Computed values

W4Ta3Mo9 [Pm-3m]
functional: DFT (PBEsol)
cell volume per atom: 15.8 Å³/atom

SrLaInO$_{4}$ [I4mm, #107]
functional: DFT (PBEsol)
cell volume per atom: 15.1 Å³/atom

BeCd$_{2}$SSe$_{2}$ [Imm2, #44]
functional: hybrid DFT (HSE06)
calculated minimum direct band gap: 2.043 eV

Au$_{3}$Pt$_{4}$Si [P4/mmm, #123], under an applied pressure of 9 GPa
functional: DFT (r2SCAN)
mean density of states in a window of roughly ±0.2 eV centred on E$_{F}$: 0.441 states/eV per atom

Al$_{2}$IBr [C2/m, #12]
functional: r²SCAN+D3(BJ)
electron band mass: 0.56 m₀

YPd$_{5}$Al$_{4}$ [P4/mmm, #123], -1.5% [100] uniaxial strain
functional: MACE-MPA-0 (machine-learned potential)
E(ε) − E(0): 0.698 meV per atom
stress along the uniaxial loading direction (positive for tension): -0.963 GPa

YCuGa [C2/m, #12]
functional: HSE12s+SOC
mean density of states in a window of roughly ±0.2 eV centred on E$_{F}$: 0.434 states/eV per atom

MoPtGa [Cmmm]
functional: DFT (r2SCAN)
ρ: 13.09 g/cc
average distance from each atom to its closest neighbor: 2.607 Å
unit cell dimension a: 3.877 Å
unit-cell parameter b: 11.77 Å
c-axis length: 4.010 Å
average distance from the Ga site to its 12 nearest neighbors: 2.793 Å

Ca$_{4}$Mg$_{2}$As$_{2}$BiSb [Cm, #8]
functional: GLLB-SC
hole effective mass m$_{h}$* harmonically averaged over directions: 0.482 m₀

ε-tricobalt nitride
functional: EV93
mean density of states in a window of roughly ±0.2 eV centred on E$_{F}$: 1.123 states/eV per atom
spin polarization P close to the Fermi level: -55.33 %
max. atomic spin moment m$_{s}$: 1.033 Bohr magnetons

Fe$_{3}$Mn$_{2}$PdNi$_{6}$ [Pmm2, #25]
functional: HSE12s
remark: doubtful: the cell isn't fully relaxed
calculated band gap: 0.00 eV

CoPdSi [P4/nmm, #129]
functional: DFT (PBEsol)
mean density of states in a window of roughly ±0.2 eV centred on E$_{F}$: 0.746 states/eV per atom
VRH shear modulus G: 73.29 GPa
Hill Young's modulus E$_{H}$: 197.3 GPa
stiffness matrix element C11: 270.9 GPa
stiffness matrix element C12: 170.8 GPa
stiffness matrix element C13: 179.6 GPa

Fe5Co2Ni [I4/mmm]
functional: PET-OMat-S (machine-learned potential)
stiffness matrix element C44: 118.4 GPa
Poisson's ratio from the Hill-averaged bulk and shear moduli: 0.315
longitudinal sound velocity v$_{l}$ (polycrystalline): 5.676 km s⁻¹
transverse elastic wave velocity in the polycrystal: 2.948 km s⁻¹
θ$_{D}$ from the mean sound velocity: 434.9 K

HfMn$_{2}$As$_{2}$ [I4/mmm, #139]
functional: hybrid DFT (HSE06)
cell volume per atom: 14.5 Å³/atom

La2Fe3ZnSb4 [P-4m2]
functional: MACE-MPA-0 (machine-learned potential)
formation enthalpy: -0.36 eV per atom

LaYFe$_{2}$CGe$_{2}$ [Cm, #8]
functional: SCAN+rVV10
remark: doubtful: it includes the strain energy of another functional's geometry
formation enthalpy: -0.58 eV per atom

NbRh2Co [P4/mmm]
functional: hybrid DFT (HSE06)
cell volume per atom: 13.4 Å³/atom

Mn3GaVSe8 [R3m], +0.5% biaxial strain in the (0001) plane
functional: hybrid DFT (HSE06)
remark: doubtful
calculated band gap: 0.00 eV

HfSnPtS$_{6}$ [P-31c, #163]
functional: r²SCAN+rVV10
formation enthalpy: -0.93 eV per atom

In$_{2}$PbFeCl$_{6}$ [R-3, #148], -0.8% [11-20] uniaxial strain
functional: AM05
total magnetic moment per atom: 0.40 μB per atom

InGeSb [P6$_{3}$mc, #186]
functional: DFT (PBEsol)
formation enthalpy: 0.07 eV per atom

Pb$_{2}$MgMoO$_{6}$ [C2/m, #12]
functional: hybrid DFT (HSE06)
calculated band gap: 2.14 eV

Na2ZnMnCl6 [R3]
functional: DFT (r2SCAN)
remark: doubtful: it includes the strain energy of another functional's geometry
formation enthalpy: -1.69 eV per atom

Y$_{5}$ScNi$_{2}$Zn$_{4}$ [C2/m, #12], (001)-plane biaxial strain: +1%
functional: PET-OMAD-S (machine-learned potential)
E(ε) − E(0): 1.544 meV per atom
average in-plane stress (σ$_{xx}$ + σ$_{yy}$)/2 (tensile > 0): 1.224 GPa

RbPrS$_{2}$ [R-3m, #166], (0001)-plane biaxial strain: +0.75%
functional: DFT (PBEsol)
mean density of states in a window of roughly ±0.2 eV centred on E$_{F}$: 2.128 states/eV per atom
mean magnitude of the group velocity on the Fermi surface: 0.413 10⁵ m/s
spin polarization P close to the Fermi level: 100 %
max. atomic spin moment m$_{s}$: 1.910 Bohr magnetons

Hf$_{2}$Mo$_{2}$C$_{3}$ [R-3m, #166]
functional: PET-OMat-S (machine-learned potential)
cell volume per atom: 12.8 Å³/atom

C18H12N4 [P-1], at 1 GPa
functional: r²SCAN+rVV10
cell volume per atom: 9.7 Å³/atom
lab value: C18H12N4 (P-1) at ambient pressure: volume = 11.19 Å³/atom (295 K, diffraction)

La$_{2}$Rh$_{4}$CoBi$_{3}$ [P-4m2, #115]
functional: r²SCAN+SOC
mean density of states in a window of roughly ±0.2 eV centred on E$_{F}$: 0.612 states/eV per atom
max. atomic spin moment m$_{s}$: 2.102 Bohr magnetons
largest orbital moment magnitude on any atom: 0.090 Bohr magnetons

CaTiIrAl [F-43m]
functional: N12
minimum optical phonon frequency ω$_{min}$ at the Γ point (imaginary modes negative): 146.5 cm^-1
birefringence (n$_{e}$ − n$_{o}$): 0.000

Ba$_{2}$Sc$_{2}$S$_{5}$ [Ima2, #46], constrained to the Ba$_{2}$Lu$_{2}$S$_{5}$ lattice
functional: DFT (PBEsol)
electron band mass: 0.47 m₀

scandium sesquisulfide (Sc$_{2}$S$_{3}$) [Fddd, #70]
functional: PET-OMat-S (machine-learned potential)
cell volume per atom: 21.5 Å³/atom

α-TeVO$_{4}$ [P2$_{1}$/c, #14], (100)-plane biaxial strain: +1%
functional: DFT (r2SCAN)
cell volume per atom: 12.9 Å³/atom
lab value: unstrained TeVO4 (P21/c): volume = 13.41 Å³/atom (diffraction)